{"compound": "Ta4CrFe3", "space_group": "I4/mmm", "system": "I4/mmm order with 42% unlike pairs", "method": "PBEsol+DMFT", "maximum dynamically screened moment of a d shell in the paramagnetic state [Bohr magnetons]": 0.758, "largest instantaneous d-shell moment m_inst [Bohr magnetons]": 1.816, "QP mass enhancement": 1.785}
{"compound": "Cs2FeBrF6", "space_group": "I4/mmm", "system": "-2.4% uniaxial deformation along [110]", "method": "LDA+U", "net magnetic moment μ [μ_B/atom]": 0.50}
{"compound": "KInO2", "space_group": "R-3m", "method": "DFT (PBEsol)", "average volume per atom [Å^3/atom]": 16.9}
{"compound": "Ca2MgO3", "space_group": "Immm", "method": "BLYP", "G_Hill [GPa]": 74.57, "Young's modulus E in the Hill approximation [GPa]": 182.7, "Poisson's ratio (Voigt–Reuss–Hill average)": 0.225, "aggregate compressional wave velocity VP [km/s]": 8.044, "isotropic aggregate VS [km/s]": 4.792}
{"compound": "KLaZrSnO6", "space_group": "I-4", "system": "biaxial ε∥ = +2%, (110) plane", "method": "r2SCAN meta-GGA", "unit-cell parameter a [Å]": 5.742, "cell length c [Å]": 8.467, "crystallographic density Dx [g/cc]": 5.759, "mean nearest-neighbour (NN) spacing [Å]": 2.191, "shortest K nearest-neighbour distance [Å]": 2.788, "longest K bond length in the first coordination shell [Å]": 3.578}
{"compound": "Hg3Zn2S5", "space_group": "I-4m2", "system": "in the Cd3Zn2S5 lattice", "method": "DFT (PBEsol)", "E_onset (α = 10 μm⁻¹) [eV]": 1.993, "R(589 nm) [%]": 27.85, "n(589 nm)": 3.130, "extinction coefficient at 589 nm": 0.545, "n(193 nm)": 2.105, "extinction coefficient at 193 nm": 1.686}
{"compound": "A15 V3Au", "space_group": "Pm-3n", "system": "+2% uniaxial strain along [110]", "method": "PBEsol+DMFT", "calculated band gap [eV]": 0.00, "expt.": "unstrained V3Au (A15, Pm-3n): band gap 0 eV (a metal, no gap)"}
{"compound": "AgAuS", "space_group": "C2/c", "method": "optB88-vdW", "directional harmonic mean hole mass ⟨1/mh*⟩⁻¹ [mₑ]": 0.339}
{"compound": "Ti6O", "space_group": "P-31c", "system": "biaxial ε∥ = +2%, (0001) plane", "method": "r2SCAN meta-GGA", "average volume per atom [Å^3/atom]": 15.7, "expt.": "unstrained Ti6O (P-31c): volume 15.49 Å³/atom (diffraction)"}
{"compound": "TiCrP", "space_group": "P-62m", "method": "TM", "calculated band gap [eV]": 0.00}
{"compound": "In2AlP3", "space_group": "Imm2", "method": "r2SCAN meta-GGA", "average volume per atom [Å^3/atom]": 23.8}
{"compound": "Cu3Au-type PtCu3", "system": "-3% uniaxial deformation along [110]", "method": "LDA (VWN)", "density of states within about 0.2 eV of the Fermi energy [states/eV per atom]": 0.463}
{"compound": "Co3Ge", "space_group": "Fm-3m", "method": "r2SCAN+rVV10", "calculated band gap [eV]": 0.00}
{"compound": "LaIn2O4", "space_group": "Cmcm", "method": "SevenNet-0 (machine-learned potential)", "enthalpy of formation [eV per atom]": -2.04}
{"compound": "cadmium metaniobate", "space_group": "C2/m", "system": "biaxial ε∥ = -1.2%, (001) plane", "method": "r2SCAN meta-GGA", "calculated band gap [eV]": 3.83}
{"compound": "CrMn2Pd", "space_group": "Fm-3m", "system": "on the lattice of CrMn2Ni", "method": "PET-OMat-S (machine-learned potential)", "C11 [GPa]": -30.18, "C12 [GPa]": 35.93, "C44 [GPa]": 59.23}